Li2AgHF2 (P-3m1), (0001) plane strained biaxially by -1.5%
functional: PET-MAD-S 1.6 (machine-learned potential)
strain-induced change in total energy: 1.894 meV/atom
average in-plane normal stress (+ tensile, − compressive): -2.089 GPa

Pt3N (P6_322)
functional: DFT-PBEsol
mean density of states in a window of roughly ±0.2 eV centred on EF: 0.436 states/eV per atom
arithmetic mean of the Voigt and Reuss shear moduli: 27.74 GPa
polycrystalline Young's modulus (Hill): 80.39 GPa
single-crystal elastic constant C11: 288.1 GPa
single-crystal elastic constant C12: 247.8 GPa
single-crystal elastic constant C13: 247.3 GPa

ErZrC4 (Pmmm)
functional: DFT-PBEsol
magnetic moment per atom: 0.4 Bohr magnetons per atom

Pb5STe4 (I4/mmm)
functional: DFT-PBEsol
V/N: 32 Å^3/atom

Al5NP4 (R3m)
functional: MACE-MPA-0 (machine-learned potential)
V/N: 19 Å^3/atom

Ba2TiSnO6 (Pmm2)
functional: DFT-PBEsol
calculated energy band gap: 2.1 eV

GaAlSb2 (P-4m2)
functional: DFT (r2SCAN)
V/N: 29 Å^3/atom

Sr2PtTeO6 (I4/m)
functional: DFT-PBE
V/N: 14 Å^3/atom

PZT 50/50 (Pb2ZrTiO6) (Pmm2), (010) plane strained biaxially by +0.5%
functional: DFT-PBEsol
longest Zr bond length in the first coordination shell: 2.316 angstrom
(010) out-of-plane strain: -0.345 %

PbCdSSe (R3m), +1% uniaxial strain parallel to [0001]
functional: DFT-PBEsol
strain-induced change in total energy: 0.444 meV/atom
applied uniaxial stress (σ > 0 for tension): 0.590 GPa

niobium phosphide (NbP) (I4_1md)
functional: DFT-PBE
V/N: 16 Å^3/atom

cubic strontium titanate (Pm-3m)
functional: PET-OMat-S (machine-learned potential)
V/N: 12 Å^3/atom
experimental value: volume = 11.85 Å³/atom (diffraction)